Calculated properties

| formula | symmetry | system | method | remark | result | expt. |
|---|---|---|---|---|---|---|
| HfTi₂PdNi₃As₄ | Pm | - | PBEsol | - | K0 152 GPa | - |
| CdBe₄S₃Te₂ | Imm2 | - | PET-OMAD-S (machine-learned potential) | - | lowest Γ-point phonon frequency excluding acoustic modes (imaginary reported as negative) 43.97 cm^-1 | - |
| NbCo₃NiAg | R3m | - | PBEsol | - | volume per atom 12 Å³/atom | - |
| CrCo₇ | P4/mmm | +3% biaxial strain in the (001) plane | TASK | - | net magnetization 2.0 μB/atom | - |
| SnZrO₃ | P4mm | +1% uniaxial strain along [110], other dimensions held | rSCAN | - | hole eff. mass (directional harmonic avg.) 0.554 m_0 | - |
| NiCN₂ | P6₃/mmc | on the lattice of PbCN2 | vdW-DF-cx | - | near-EF spin polarization -30.69 %; largest atomic spin magnetic moment 1.418 Bohr magnetons | - |
| Ga4AsSb3 | I-42m | - | CAM-B3LYP | - | volume per atom 27 Å³/atom | - |
| Cu₂HgSnS₂Se₂ | Ama2 | - | PBEsol | - | E − E(Fmm2 ordering) 14.78 meV/atom | - |
| double perovskite Ba₂MgMoO₆ | - | - | HSE06+BSE | - | ground-state direct-exciton binding energy 1.123 eV | - |
| SnGeO4 | Cmmm | - | r2SCAN | - | unit cell dimension a 6.437 Å; lattice constant b 6.551 Å; c-axis length 3.050 Å; crystal density 6.593 g cm⁻³; ⟨dNN⟩ 1.924 Å | - |
| SnTe | Pnma | -0.5% uniaxial strain along [010] | r²SCAN+rVV10 | - | E_strain 0.087 meV/atom; σ (uniaxial, tension positive) -0.177 GPa | - |
| Zr2TiMg3 | P4/mmm | - | PBEsol | - | formation energy 0.2 eV atom⁻¹ | - |
| cubic CsMnCl₃ | - | - | HSE06 | - | volume per atom 27 Å³/atom | CsMnCl3 (R3m): volume = 28.11 Å³/atom (diffraction) |
| Ti₂AuNiCu₂In₂ | P4̄m2 | on the lattice of Zr2AuNiCu2In2 | optPBE-vdW | - | density of electronic states g(E) within roughly 0.2 eV on either side of the Fermi level 0.406 states/eV per atom | - |
| PtCuNi | P3m1 | - | N12 | doubtful | net magnetization 0.1 μB/atom | - |
| BaPbAsCl | Pmm2 | - | rVV10 | - | density of electronic states g(E) within roughly 0.2 eV on either side of the Fermi level 0.368 states/eV per atom | - |
| AuPbSeF | P4/nmm | - | r2SCAN | - | lowest Γ-point phonon frequency excluding acoustic modes (imaginary reported as negative) -86.69 cm^-1 | - |
| Pb₂AlNbO₆ | Fm3̄m | - | PET-OMat-S (machine-learned potential) | - | longitudinal sound speed in the polycrystalline material 5.785 km/s; polycrystalline transverse sound velocity 3.179 km/s; Debye temperature derived from elastic moduli 454.8 K | - |
| ScPd₆In₂ | P6̄2m | - | PBEsol | - | formation energy -0.6 eV atom⁻¹ | - |
| C₂H₃AgClN | P2₁/m | at 1.5 GPa | SG4 | - | hole eff. mass (directional harmonic avg.) 2.381 m_0 | - |
| CaMgV₂O₇ | C2 | - | PBEsol | - | polycrystalline transverse sound velocity 3.073 km/s; Debye temperature derived from elastic moduli 435.0 K | - |
| Ti₂MnPt₂CuSn₂ | P4̄m2 | - | r2SCAN | doubtful | polycrystalline transverse sound velocity 1.853 km/s; Debye temperature derived from elastic moduli 246.0 K | - |
| La2Si2O7 | C2/m | - | HISS+SOC | - | calculated Eg^dir 7.155 eV | - |
| Co₆Ni₂SiGe₃ | P3m1 | - | r2SCAN | - | net magnetization 0.4 μB/atom | - |